Relaxed structures from a DFT study of interstitial Cr in MoSe2 (P63/mmc)

They can include metastable forms and reference structures, such as a clean host or a free molecule. Learned potentials proposed many of the starting structures, and made any amorphous part.

A periodic cell (CrMo18Se36, charge -2, net moment 6 μB), relaxed in HSE06:
55
Lattice="9.916 0 0 4.958 8.5875 0 0 0 13.0926" pbc="T T T"
Se 1.642 0.95 1.736
Se 4.952 0.968 1.699
Se 8.236 0.975 1.71
Se 3.312 3.81 1.704
Se 6.613 3.824 1.7
Se 9.919 3.857 1.656
Se 4.956 6.654 1.705
Se 8.298 6.668 1.658
Se 11.572 6.686 1.677
Mo 3.311 1.91 3.348
Mo 6.591 1.926 3.349
Mo 9.868 2.018 3.335
Mo 8.284 4.783 3.322
Mo 11.559 4.778 3.321
Mo 6.677 7.541 3.336
Mo 9.918 7.63 3.323
Mo 13.195 7.623 3.334
Mo 4.96 4.753 3.352
Se 1.613 0.935 4.936
Se 4.952 0.954 4.972
Se 8.259 0.958 4.964
Se 3.299 3.816 4.97
Se 6.623 3.829 4.973
Se 9.919 3.861 4.988
Se 4.954 6.682 4.965
Se 8.302 6.664 4.988
Se 11.57 6.682 4.969
Se 3.304 1.905 8.117
Se 6.572 1.923 8.098
Se 9.919 1.906 8.121
Se 4.955 4.726 8.097
Se 8.25 4.759 8.114
Se 11.575 4.772 8.116
Se 6.614 7.63 8.121
Se 9.921 7.633 8.115
Se 13.261 7.652 8.15
Mo 8.196 1.047 9.75
Mo 9.914 3.834 9.735
Mo 8.282 6.662 9.738
Mo 11.562 6.677 9.738
Mo 1.679 0.964 9.752
Mo 4.956 0.958 9.763
Mo 3.314 3.81 9.765
Mo 6.589 3.804 9.764
Mo 5.006 6.57 9.751
Se 13.232 7.638 11.349
Se 3.301 1.901 11.408
Se 6.576 1.92 11.428
Se 9.918 1.933 11.381
Se 4.954 4.731 11.43
Se 8.261 4.764 11.386
Se 11.562 4.777 11.382
Se 6.636 7.614 11.377
Se 9.921 7.62 11.387
Cr 9.913 0 13.091

A periodic cell (CrMo18Se36, charge -4, net moment 6 μB), relaxed in HSE06:
55
Lattice="9.916 0 0 4.958 8.5875 0 0 0 13.0926" pbc="T T T"
Se 4.985 0.937 1.635
Se 8.306 6.672 1.64
Se 11.561 6.678 1.646
Se 8.188 0.962 1.666
Se 3.313 3.812 1.712
Se 6.61 3.829 1.703
Se 9.918 3.824 1.688
Se 1.646 0.998 1.757
Se 4.961 6.693 1.751
Mo 3.434 1.86 3.333
Mo 6.574 1.895 3.337
Mo 9.763 1.92 3.338
Mo 4.963 4.757 3.343
Mo 8.282 4.797 3.322
Mo 11.553 4.816 3.321
Mo 6.726 7.584 3.336
Mo 9.94 7.637 3.316
Mo 13.117 7.653 3.336
Se 1.642 0.988 4.909
Se 4.961 6.721 4.932
Se 4.988 0.932 5.013
Se 8.21 0.948 5.012
Se 3.299 3.81 4.951
Se 6.624 3.83 4.961
Se 9.921 3.833 4.959
Se 8.32 6.671 4.999
Se 11.553 6.677 4.994
Se 3.318 1.907 8.093
Se 6.552 1.917 8.086
Se 4.952 4.755 8.128
Se 8.25 4.758 8.125
Se 11.576 4.78 8.136
Se 6.663 7.636 8.072
Se 9.886 7.656 8.074
Se 9.915 1.866 8.153
Se 13.235 7.603 8.177
Mo 8.147 1.008 9.749
Mo 9.913 3.83 9.743
Mo 5.114 6.669 9.749
Mo 8.299 6.694 9.749
Mo 1.756 0.926 9.751
Mo 4.932 0.95 9.77
Mo 3.32 3.77 9.765
Mo 6.59 3.792 9.764
Mo 11.442 6.73 9.753
Se 9.914 1.895 11.334
Se 13.23 7.592 11.327
Se 3.31 1.905 11.44
Se 6.566 1.916 11.445
Se 4.955 4.763 11.398
Se 8.264 4.758 11.383
Se 11.562 4.778 11.373
Se 6.685 7.622 11.426
Se 9.889 7.651 11.45
Cr 9.91 0.004 13.091

A periodic cell (CrMo18Se36, charge +2, net moment 4 μB), relaxed in DD-RSH-CAM:
55
Lattice="9.916 0 0 4.958 8.5875 0 0 0 13.0926" pbc="T T T"
Se 1.694 0.986 1.719
Se 4.952 0.956 1.67
Se 8.258 0.973 1.695
Se 3.301 3.815 1.668
Se 6.609 3.818 1.655
Se 9.915 3.823 1.672
Se 4.965 6.682 1.692
Se 8.266 6.681 1.672
Se 11.559 6.678 1.672
Mo 3.327 1.922 3.321
Mo 6.59 1.917 3.299
Mo 9.918 1.922 3.327
Mo 4.953 4.754 3.295
Mo 8.25 4.765 3.304
Mo 11.565 4.768 3.309
Mo 6.622 7.633 3.325
Mo 9.911 7.633 3.31
Mo 13.205 7.628 3.315
Se 8.252 0.961 4.942
Se 6.599 3.815 4.941
Se 9.911 3.827 4.949
Se 4.956 6.672 4.94
Se 8.266 6.674 4.949
Se 11.565 6.679 4.949
Se 1.665 0.964 4.955
Se 4.968 0.958 4.953
Se 3.313 3.829 4.951
Se 3.309 1.908 8.137
Se 6.607 1.914 8.137
Se 9.918 1.916 8.146
Se 4.963 4.76 8.137
Se 8.274 4.773 8.145
Se 11.56 4.759 8.135
Se 6.621 7.626 8.144
Se 9.905 7.63 8.133
Se 13.209 7.623 8.131
Mo 1.668 0.959 9.771
Mo 4.963 0.954 9.776
Mo 8.252 0.955 9.761
Mo 3.308 3.819 9.777
Mo 6.623 3.822 9.782
Mo 9.92 3.833 9.791
Mo 4.956 6.666 9.759
Mo 8.283 6.671 9.787
Mo 11.547 6.665 9.765
Se 3.314 1.909 11.414
Se 6.607 1.906 11.414
Se 9.908 1.906 11.394
Se 4.958 4.764 11.414
Se 8.265 4.769 11.432
Se 11.573 4.772 11.418
Se 6.615 7.615 11.391
Se 9.921 7.631 11.416
Se 13.18 7.602 11.367
Cr -0.001 0 13.09

A periodic cell (CrMo18Se36, charge +1, net moment 5 μB), relaxed in DD-RSH-CAM:
55
Lattice="9.916 0 0 4.958 8.5875 0 0 0 13.0926" pbc="T T T"
Se 1.681 0.975 1.719
Se 4.96 0.966 1.695
Se 8.235 0.979 1.718
Se 3.311 3.82 1.695
Se 6.608 3.82 1.693
Se 9.917 3.825 1.688
Se 4.961 6.647 1.72
Se 8.267 6.683 1.688
Se 11.568 6.684 1.687
Mo 3.318 1.918 3.341
Mo 6.591 1.919 3.343
Mo 9.912 1.919 3.336
Mo 4.955 4.751 3.344
Mo 8.259 4.771 3.326
Mo 11.568 4.771 3.325
Mo 6.616 7.629 3.337
Mo 9.914 7.637 3.324
Mo 13.211 7.63 3.335
Se 1.656 0.96 4.966
Se 4.958 0.956 4.975
Se 8.261 0.96 4.966
Se 3.303 3.821 4.976
Se 6.617 3.823 4.978
Se 9.917 3.826 4.963
Se 4.959 6.679 4.967
Se 8.269 6.682 4.963
Se 11.567 6.682 4.963
Se 3.307 1.905 8.123
Se 6.605 1.906 8.123
Se 9.915 1.909 8.119
Se 4.956 4.762 8.123
Se 8.257 4.764 8.109
Se 11.571 4.766 8.11
Se 6.613 7.627 8.12
Se 9.915 7.631 8.111
Se 13.217 7.627 8.12
Mo 8.258 0.959 9.749
Mo 9.918 3.837 9.742
Mo 4.961 6.668 9.749
Mo 8.283 6.668 9.743
Mo 11.556 6.669 9.745
Mo 1.663 0.958 9.751
Mo 4.96 0.951 9.762
Mo 3.306 3.816 9.761
Mo 6.615 3.816 9.76
Se 3.305 1.904 11.399
Se 6.607 1.904 11.398
Se 9.912 1.94 11.366
Se 4.956 4.762 11.398
Se 8.265 4.767 11.393
Se 11.562 4.768 11.391
Se 6.638 7.609 11.367
Se 9.914 7.622 11.391
Se 13.193 7.612 11.367
Cr 0 0 13.091

A periodic cell (CrMo18Se36, net moment 4 μB), relaxed in DD-RSH-CAM with forces of up to 0.18 eV/Å left:
55
Lattice="9.916 0 0 4.958 8.5875 0 0 0 13.0926" pbc="T T T"
Cr 4.956 8.585 0.016
Se 1.672 0.974 1.744
Se 4.963 0.969 1.717
Se 3.303 3.819 1.715
Se 6.615 3.813 1.712
Se 9.919 3.863 1.66
Se 4.962 6.634 1.736
Se 8.264 6.681 1.698
Se 11.541 6.678 1.672
Se 8.274 0.958 1.77
Mo 8.278 4.774 3.338
Mo 11.546 4.786 3.338
Mo 9.91 7.63 3.337
Mo 3.309 1.919 3.356
Mo 6.599 1.917 3.358
Mo 9.945 2.037 3.357
Mo 4.953 4.743 3.359
Mo 13.16 7.546 3.354
Mo 6.627 7.608 3.352
Se 8.297 0.941 4.952
Se 1.649 0.957 4.975
Se 4.962 0.958 4.981
Se 3.293 3.822 4.983
Se 6.627 3.817 4.986
Se 9.921 3.872 5.018
Se 4.964 6.665 4.982
Se 8.27 6.678 4.98
Se 11.535 6.673 5.005
Se 3.31 1.908 8.105
Se 6.603 1.906 8.104
Se 9.914 1.91 8.1
Se 4.956 4.757 8.104
Se 8.255 4.764 8.093
Se 11.571 4.765 8.095
Se 6.612 7.627 8.102
Se 9.914 7.633 8.095
Se 13.217 7.628 8.1
Mo 1.665 0.961 9.732
Mo 4.961 0.951 9.747
Mo 8.258 0.96 9.732
Mo 3.307 3.817 9.747
Mo 6.614 3.815 9.746
Mo 9.917 3.835 9.728
Mo 4.96 6.662 9.731
Mo 8.281 6.668 9.729
Mo 11.556 6.67 9.729
Se 3.305 1.904 11.384
Se 6.609 1.903 11.384
Se 9.913 1.934 11.353
Se 4.958 4.764 11.386
Se 8.266 4.768 11.38
Se 11.562 4.769 11.377
Se 6.631 7.613 11.352
Se 9.915 7.622 11.379
Se 13.198 7.614 11.352

A periodic cell (CrMo18Se36, charge -1, net moment 3 μB), relaxed in DD-RSH-CAM with forces of up to 0.13 eV/Å left:
55
Lattice="9.916 0 0 4.958 8.5875 0 0 0 13.0926" pbc="T T T"
Cr 3.289 1.922 0.415
Se 8.263 0.963 1.746
Se 6.614 3.822 1.742
Se 9.92 3.815 1.736
Se 3.315 3.999 1.722
Se 4.948 6.685 1.719
Se 8.268 6.652 1.735
Se 11.566 6.684 1.734
Se 1.547 0.862 1.773
Se 5.066 0.884 1.758
Mo 3.308 2.005 3.31
Mo 6.624 1.924 3.387
Mo 9.891 1.92 3.389
Mo 4.972 4.803 3.386
Mo 8.266 4.756 3.372
Mo 11.556 4.791 3.38
Mo 6.584 7.527 3.394
Mo 9.914 7.568 3.387
Mo 13.214 7.625 3.376
Se 1.7 0.947 4.959
Se 4.919 0.958 4.97
Se 8.26 0.953 5.019
Se 3.31 3.835 5.005
Se 6.617 3.823 5.017
Se 9.921 3.817 5.017
Se 8.272 6.648 5.025
Se 4.936 6.679 5.048
Se 11.57 6.678 5.026
Se 9.86 1.933 8.045
Se 3.304 1.873 8.099
Se 6.654 1.94 8.055
Se 4.976 4.786 8.09
Se 8.268 4.767 8.119
Se 11.549 4.779 8.089
Se 6.615 7.611 8.098
Se 9.924 7.598 8.091
Se 13.222 7.641 8.127
Mo 5.096 0.942 9.688
Mo 1.512 0.968 9.688
Mo 8.265 0.991 9.743
Mo 6.617 3.816 9.743
Mo 9.92 3.801 9.742
Mo 3.307 3.864 9.688
Mo 4.965 6.681 9.743
Mo 8.278 6.661 9.744
Mo 11.573 6.673 9.743
Se 3.305 1.858 11.135
Se 6.618 1.919 11.4
Se 9.895 1.914 11.412
Se 4.943 4.764 11.366
Se 8.268 4.763 11.38
Se 11.579 4.757 11.368
Se 6.612 7.644 11.365
Se 9.927 7.631 11.372
Se 13.222 7.64 11.37

A periodic cell (CrMo18Se36, charge -2), relaxed in DD-RSH-CAM:
55
Lattice="9.916 0 0 4.958 8.5875 0 0 0 13.0926" pbc="T T T"
Cr 3.255 1.883 0.504
Se 1.521 0.881 1.652
Se 5.049 0.911 1.658
Se 8.258 0.968 1.7
Se 6.63 3.826 1.68
Se 9.906 3.817 1.679
Se 3.314 3.91 1.666
Se 4.96 6.673 1.7
Se 8.257 6.67 1.679
Se 11.568 6.678 1.707
Mo 3.311 1.911 3.294
Mo 9.885 1.936 3.349
Mo 4.999 4.768 3.348
Mo 8.263 4.77 3.331
Mo 11.543 4.754 3.336
Mo 6.619 7.593 3.347
Mo 9.887 7.615 3.338
Mo 13.219 7.635 3.326
Mo 6.631 1.946 3.35
Se 1.681 0.969 4.95
Se 4.948 0.966 4.958
Se 8.266 0.954 4.984
Se 3.309 3.802 4.953
Se 6.634 3.83 4.993
Se 9.91 3.825 4.986
Se 4.963 6.685 4.979
Se 8.266 6.674 4.983
Se 11.563 6.676 4.954
Se 3.306 1.909 8.122
Se 6.628 1.919 8.115
Se 9.9 1.914 8.123
Se 4.979 4.775 8.124
Se 11.547 4.783 8.12
Se 6.603 7.609 8.115
Se 9.917 7.609 8.12
Se 13.219 7.632 8.148
Se 8.269 4.774 8.157
Mo 1.626 0.923 9.727
Mo 5.003 0.935 9.732
Mo 3.31 3.865 9.735
Mo 8.259 0.967 9.776
Mo 6.617 3.812 9.783
Mo 9.932 3.811 9.779
Mo 4.969 6.676 9.778
Mo 8.258 6.702 9.778
Mo 11.563 6.677 9.772
Se 3.318 1.913 11.329
Se 6.588 1.901 11.421
Se 9.939 1.894 11.416
Se 4.948 4.755 11.418
Se 8.269 4.776 11.413
Se 11.581 4.769 11.412
Se 9.919 7.645 11.412
Se 13.215 7.633 11.414
Se 6.61 7.658 11.424

A periodic cell (CrMo18Se36, charge -2, net moment 2 μB), relaxed in DD-RSH-CAM with forces of up to 0.24 eV/Å left:
55
Lattice="9.916 0 0 4.958 8.5875 0 0 0 13.0926" pbc="T T T"
Cr 3.344 1.883 0.427
Se 9.913 3.814 1.745
Se 6.616 3.865 1.688
Se 3.325 3.968 1.739
Se 4.964 6.685 1.711
Se 8.228 6.65 1.702
Se 11.577 6.67 1.735
Se 1.554 0.882 1.772
Se 5.093 0.86 1.806
Se 8.242 0.959 1.765
Mo 3.278 1.985 3.326
Mo 9.891 1.915 3.39
Mo 6.639 2.057 3.389
Mo 5.008 4.818 3.381
Mo 8.237 4.774 3.369
Mo 11.558 4.783 3.381
Mo 9.855 7.468 3.389
Mo 6.592 7.552 3.389
Mo 13.249 7.59 3.371
Se 4.949 0.933 4.94
Se 1.683 0.95 4.971
Se 8.24 0.945 5
Se 3.326 3.833 4.989
Se 9.91 3.818 5.008
Se 4.953 6.682 5.044
Se 11.588 6.671 5.018
Se 6.621 3.873 5.064
Se 8.226 6.643 5.051
Se 3.345 1.93 8.1
Se 6.636 1.923 8.091
Se 9.899 1.908 8.085
Se 4.985 4.79 8.095
Se 8.267 4.77 8.111
Se 11.509 4.793 8.054
Se 6.605 7.621 8.089
Se 9.91 7.57 8.051
Se 13.204 7.624 8.123
Mo 5.039 0.837 9.687
Mo 1.628 0.941 9.69
Mo 8.268 0.956 9.742
Mo 6.635 3.832 9.744
Mo 9.925 3.818 9.742
Mo 3.247 3.948 9.689
Mo 4.965 6.687 9.742
Mo 8.271 6.687 9.74
Mo 11.528 6.656 9.74
Se 3.355 1.94 11.152
Se 6.605 1.901 11.367
Se 9.934 1.892 11.368
Se 4.952 4.774 11.365
Se 8.268 4.773 11.385
Se 11.544 4.776 11.401
Se 9.909 7.609 11.402
Se 13.204 7.623 11.371
Se 6.611 7.657 11.367

A periodic cell (CrMo18Se36, charge -4), relaxed in DD-RSH-CAM with forces of up to 0.15 eV/Å left:
55
Lattice="9.916 0 0 4.958 8.5875 0 0 0 13.0926" pbc="T T T"
Cr 3.29 1.923 0.491
Se 1.538 0.893 1.597
Se 6.616 3.817 1.648
Se 9.912 3.821 1.632
Se 5.037 0.913 1.667
Se 8.268 0.979 1.713
Se 3.324 3.914 1.67
Se 4.977 6.669 1.714
Se 8.262 6.67 1.654
Se 11.544 6.665 1.698
Mo 3.31 1.921 3.305
Mo 6.615 1.971 3.335
Mo 9.91 1.987 3.342
Mo 5.014 4.74 3.341
Mo 8.262 4.758 3.321
Mo 11.52 4.752 3.333
Mo 6.659 7.597 3.345
Mo 9.877 7.592 3.34
Mo 13.195 7.613 3.307
Se 4.969 6.682 4.946
Se 1.666 0.971 4.953
Se 4.942 0.958 4.956
Se 8.273 0.958 4.95
Se 3.304 3.808 4.962
Se 6.634 3.821 5.007
Se 9.903 3.832 4.991
Se 8.262 6.657 4.988
Se 11.553 6.667 4.953
Se 3.318 1.905 8.144
Se 6.618 1.916 8.119
Se 9.887 1.906 8.102
Se 4.982 4.774 8.12
Se 11.541 4.789 8.118
Se 6.599 7.623 8.119
Se 9.926 7.594 8.106
Se 8.277 4.78 8.17
Se 13.221 7.636 8.16
Mo 1.588 0.941 9.737
Mo 5.018 0.873 9.749
Mo 3.295 3.892 9.743
Mo 8.262 0.982 9.787
Mo 6.604 3.806 9.78
Mo 9.948 3.776 9.786
Mo 4.976 6.673 9.781
Mo 8.273 6.735 9.787
Mo 11.549 6.676 9.781
Se 3.312 1.899 11.308
Se 6.584 1.909 11.437
Se 4.95 4.753 11.432
Se 8.278 4.778 11.409
Se 11.579 4.77 11.44
Se 13.227 7.637 11.429
Se 6.599 7.673 11.435
Se 9.936 1.889 11.456
Se 9.924 7.633 11.458

A periodic cell (CrMo18Se36, charge -4), relaxed in DD-RSH-CAM:
55
Lattice="9.916 0 0 4.958 8.5875 0 0 0 13.0926" pbc="T T T"
Cr 3.288 1.863 0.422
Se 6.622 3.866 1.679
Se 9.919 3.855 1.686
Se 3.322 3.964 1.712
Se 8.266 6.646 1.667
Se 4.962 6.671 1.704
Se 11.571 6.665 1.708
Se 1.518 0.859 1.799
Se 5.079 0.869 1.792
Se 8.247 0.954 1.769
Mo 3.287 2.001 3.316
Mo 9.874 2.043 3.379
Mo 6.623 2.062 3.378
Mo 4.999 4.8 3.37
Mo 8.27 4.788 3.355
Mo 11.549 4.789 3.366
Mo 6.647 7.465 3.379
Mo 9.873 7.472 3.374
Mo 13.219 7.544 3.359
Se 1.654 0.93 4.931
Se 4.942 0.934 4.928
Se 8.245 0.935 4.969
Se 3.317 3.83 4.986
Se 6.628 3.876 5.049
Se 9.913 3.865 5.037
Se 4.947 6.67 5.028
Se 11.582 6.665 5.017
Se 8.268 6.638 5.06
Se 3.338 1.891 8.133
Se 6.657 1.943 8.074
Se 9.856 1.936 8.051
Se 4.976 4.779 8.117
Se 8.265 4.768 8.117
Se 11.51 4.786 8.072
Se 6.625 7.634 8.121
Se 9.925 7.566 8.076
Se 13.218 7.632 8.139
Mo 5.131 0.852 9.701
Mo 1.512 1 9.702
Mo 3.232 3.928 9.702
Mo 8.27 0.986 9.752
Mo 6.649 3.822 9.756
Mo 9.902 3.807 9.754
Mo 4.967 6.686 9.754
Mo 8.302 6.655 9.754
Mo 11.547 6.654 9.752
Se 3.348 1.885 11.135
Se 6.626 1.922 11.408
Se 9.892 1.919 11.428
Se 4.945 4.764 11.369
Se 8.267 4.769 11.405
Se 11.543 4.766 11.408
Se 9.928 7.601 11.409
Se 13.219 7.632 11.376
Se 6.624 7.667 11.365

A periodic cell (CrMo18Se36, charge -2, net moment 6 μB), relaxed in DD-RSH-CAM:
55
Lattice="9.916 0 0 4.958 8.5875 0 0 0 13.0926" pbc="T T T"
Se 1.646 0.952 1.746
Se 4.952 0.968 1.702
Se 8.232 0.977 1.719
Se 3.312 3.81 1.708
Se 6.612 3.824 1.703
Se 9.92 3.857 1.659
Se 4.955 6.648 1.714
Se 8.298 6.668 1.662
Se 11.573 6.687 1.68
Mo 9.869 2.019 3.34
Mo 8.284 4.783 3.326
Mo 11.56 4.779 3.325
Mo 6.678 7.541 3.342
Mo 9.919 7.63 3.327
Mo 13.194 7.622 3.34
Mo 3.312 1.91 3.353
Mo 6.59 1.927 3.353
Mo 4.96 4.751 3.356
Se 1.613 0.936 4.944
Se 4.953 0.953 4.977
Se 8.258 0.959 4.971
Se 3.298 3.816 4.976
Se 6.624 3.829 4.979
Se 9.919 3.863 4.994
Se 4.954 6.681 4.972
Se 8.303 6.664 4.992
Se 11.569 6.682 4.976
Se 3.304 1.906 8.111
Se 6.57 1.924 8.093
Se 9.919 1.907 8.114
Se 4.954 4.725 8.092
Se 8.249 4.758 8.108
Se 11.576 4.771 8.11
Se 6.615 7.629 8.115
Se 9.921 7.634 8.109
Se 13.261 7.652 8.143
Mo 1.68 0.965 9.746
Mo 8.195 1.046 9.744
Mo 9.914 3.836 9.73
Mo 5.005 6.569 9.746
Mo 8.284 6.661 9.733
Mo 11.562 6.677 9.733
Mo 4.955 0.957 9.759
Mo 3.314 3.809 9.761
Mo 6.589 3.805 9.76
Se 13.228 7.635 11.339
Se 3.3 1.901 11.406
Se 6.575 1.919 11.425
Se 9.919 1.939 11.371
Se 4.954 4.73 11.428
Se 8.261 4.764 11.383
Se 11.562 4.778 11.379
Se 6.641 7.611 11.367
Se 9.921 7.62 11.384
Cr 9.913 0 13.091

A periodic cell (CrMo18Se36, charge -4, net moment 6 μB), relaxed in DD-RSH-CAM:
55
Lattice="9.916 0 0 4.958 8.5875 0 0 0 13.0926" pbc="T T T"
Se 4.983 0.937 1.641
Se 8.305 6.675 1.644
Se 8.184 0.964 1.674
Se 3.314 3.812 1.715
Se 6.611 3.828 1.71
Se 9.919 3.826 1.692
Se 11.561 6.678 1.651
Se 1.653 1 1.765
Se 4.959 6.688 1.76
Mo 3.432 1.864 3.341
Mo 6.57 1.893 3.344
Mo 9.769 1.918 3.343
Mo 4.962 4.755 3.35
Mo 8.282 4.802 3.327
Mo 11.557 4.815 3.327
Mo 6.724 7.586 3.343
Mo 9.938 7.635 3.322
Mo 13.115 7.65 3.343
Se 1.643 0.987 4.92
Se 4.96 6.719 4.941
Se 4.987 0.929 5.02
Se 8.212 0.949 5.018
Se 3.3 3.811 4.961
Se 6.627 3.83 4.967
Se 9.921 3.835 4.964
Se 8.319 6.673 5.007
Se 11.551 6.676 5
Se 3.321 1.911 8.086
Se 6.554 1.915 8.079
Se 9.915 1.868 8.146
Se 4.953 4.752 8.122
Se 8.247 4.758 8.119
Se 11.575 4.777 8.126
Se 6.661 7.637 8.067
Se 9.886 7.658 8.066
Se 13.231 7.601 8.166
Mo 1.759 0.934 9.744
Mo 8.15 1.002 9.743
Mo 9.913 3.833 9.736
Mo 5.105 6.67 9.743
Mo 8.302 6.694 9.742
Mo 11.441 6.725 9.745
Mo 4.935 0.952 9.764
Mo 3.317 3.772 9.76
Mo 6.592 3.787 9.759
Se 9.915 1.9 11.325
Se 13.221 7.588 11.32
Se 3.312 1.909 11.436
Se 6.568 1.913 11.441
Se 4.956 4.761 11.394
Se 8.263 4.759 11.376
Se 11.561 4.777 11.371
Se 6.688 7.622 11.414
Se 9.889 7.651 11.444
Cr 9.913 0.003 13.091

A periodic cell (CrMo18Se36, charge -2, net moment 2 μB), relaxed in HSE06 with forces of up to 0.11 eV/Å left:
55
Lattice="9.916 0 0 4.958 8.5875 0 0 0 13.0926" pbc="T T T"
Cr 3.348 1.891 0.436
Se 9.912 3.814 1.74
Se 6.612 3.858 1.688
Se 3.322 3.974 1.726
Se 8.233 6.648 1.703
Se 4.963 6.685 1.716
Se 11.575 6.669 1.733
Se 1.559 0.886 1.767
Se 5.087 0.86 1.797
Se 8.244 0.96 1.761
Mo 3.293 1.995 3.32
Mo 9.89 1.922 3.386
Mo 6.635 2.048 3.386
Mo 5.002 4.809 3.378
Mo 8.237 4.772 3.366
Mo 11.556 4.783 3.378
Mo 6.6 7.549 3.386
Mo 9.861 7.471 3.386
Mo 13.238 7.592 3.369
Se 4.946 0.932 4.936
Se 8.241 0.945 4.998
Se 1.688 0.954 4.961
Se 3.321 3.837 4.99
Se 9.909 3.818 5.005
Se 8.23 6.641 5.046
Se 4.953 6.682 5.035
Se 11.586 6.668 5.015
Se 6.618 3.866 5.058
Se 3.345 1.931 8.108
Se 6.635 1.923 8.097
Se 9.9 1.907 8.089
Se 4.985 4.79 8.099
Se 8.266 4.77 8.113
Se 11.511 4.793 8.059
Se 6.606 7.622 8.091
Se 9.91 7.572 8.055
Se 13.204 7.625 8.125
Mo 5.04 0.836 9.693
Mo 1.63 0.942 9.695
Mo 8.269 0.957 9.744
Mo 6.634 3.832 9.746
Mo 9.922 3.817 9.744
Mo 3.247 3.949 9.694
Mo 4.965 6.687 9.744
Mo 8.271 6.685 9.742
Mo 11.527 6.656 9.742
Se 3.354 1.939 11.166
Se 6.606 1.902 11.368
Se 9.932 1.892 11.371
Se 4.953 4.774 11.367
Se 8.267 4.772 11.387
Se 11.543 4.776 11.403
Se 9.909 7.608 11.404
Se 13.204 7.623 11.372
Se 6.61 7.655 11.369

A periodic cell (CrMo18Se36, charge -2, net moment 2 μB), relaxed in DD-RSH-CAM:
55
Lattice="9.916 0 0 4.958 8.5875 0 0 0 13.0926" pbc="T T T"
Cr 3.261 1.914 0.425
Se 1.499 0.851 1.725
Se 8.275 0.942 1.704
Se 9.925 3.816 1.743
Se 3.322 3.996 1.717
Se 4.96 6.68 1.726
Se 8.271 6.673 1.749
Se 11.595 6.686 1.717
Se 5.028 0.923 1.806
Se 6.617 3.808 1.753
Mo 3.157 1.985 3.319
Mo 6.719 1.882 3.394
Mo 9.88 1.893 3.384
Mo 4.975 4.818 3.389
Mo 8.273 4.76 3.369
Mo 11.57 4.802 3.376
Mo 9.97 7.544 3.391
Mo 6.578 7.582 3.391
Mo 13.236 7.636 3.373
Se 4.898 0.985 4.934
Se 1.639 0.935 5.005
Se 3.31 3.843 5.001
Se 6.622 3.813 5.009
Se 9.924 3.817 5.002
Se 4.952 6.683 5.041
Se 8.269 6.666 5.009
Se 11.605 6.677 5.037
Se 8.288 0.932 5.061
Se 9.912 7.57 8.05
Se 3.346 1.931 8.103
Se 6.634 1.923 8.093
Se 9.902 1.909 8.088
Se 4.989 4.791 8.093
Se 8.268 4.769 8.107
Se 11.514 4.792 8.058
Se 6.609 7.62 8.088
Se 13.206 7.624 8.124
Mo 5.039 0.831 9.689
Mo 1.629 0.94 9.691
Mo 8.269 0.957 9.742
Mo 6.634 3.836 9.742
Mo 9.924 3.818 9.743
Mo 3.253 3.949 9.691
Mo 4.966 6.686 9.742
Mo 8.274 6.683 9.74
Mo 11.53 6.659 9.741
Se 3.356 1.936 11.152
Se 6.605 1.903 11.363
Se 9.932 1.892 11.368
Se 4.957 4.776 11.365
Se 8.267 4.771 11.387
Se 11.546 4.776 11.399
Se 9.91 7.605 11.404
Se 13.206 7.624 11.372
Se 6.612 7.652 11.365

A periodic cell (CrMo18Se36, atomic moments summing to 3.5 μB), relaxed in r2SCAN+rVV10 with forces of up to 0.14 eV/Å left:
55
Lattice="9.916 0 0 4.958 8.5875 0 0 0 13.0926" pbc="T T T"
Cr 9.91 0.005 0.006
Se 9.919 3.841 1.634
Se 11.563 6.686 1.648
Se 1.665 0.974 1.682
Se 4.958 0.967 1.656
Se 8.248 0.979 1.686
Se 3.312 3.813 1.665
Se 6.609 3.817 1.654
Se 4.961 6.635 1.667
Se 8.27 6.681 1.652
Mo 3.32 1.911 3.332
Mo 6.588 1.923 3.33
Mo 9.912 1.973 3.329
Mo 4.961 4.752 3.334
Mo 8.271 4.767 3.313
Mo 11.56 4.777 3.312
Mo 6.609 7.606 3.322
Mo 9.915 7.645 3.312
Mo 13.213 7.606 3.321
Se 1.644 0.957 4.972
Se 4.961 0.959 4.99
Se 8.272 0.958 4.968
Se 3.305 3.816 4.983
Se 6.621 3.821 4.989
Se 9.923 3.848 4.991
Se 4.96 6.668 4.979
Se 8.272 6.681 4.972
Se 11.566 6.686 4.975
Se 3.308 1.904 8.112
Se 6.601 1.904 8.112
Se 9.913 1.909 8.108
Se 4.955 4.753 8.108
Se 8.255 4.764 8.095
Se 11.567 4.769 8.097
Se 6.608 7.629 8.112
Se 9.911 7.628 8.098
Se 13.221 7.631 8.11
Mo 4.961 0.942 9.774
Mo 1.663 0.965 9.764
Mo 8.258 0.966 9.764
Mo 3.306 3.817 9.773
Mo 6.612 3.815 9.773
Mo 9.916 3.833 9.751
Mo 4.961 6.649 9.758
Mo 8.282 6.667 9.755
Mo 11.554 6.673 9.754
Se 3.309 1.904 11.436
Se 6.605 1.905 11.438
Se 9.914 1.942 11.415
Se 4.957 4.758 11.439
Se 8.267 4.767 11.43
Se 11.561 4.771 11.425
Se 6.627 7.611 11.409
Se 9.915 7.62 11.43
Se 13.203 7.614 11.407
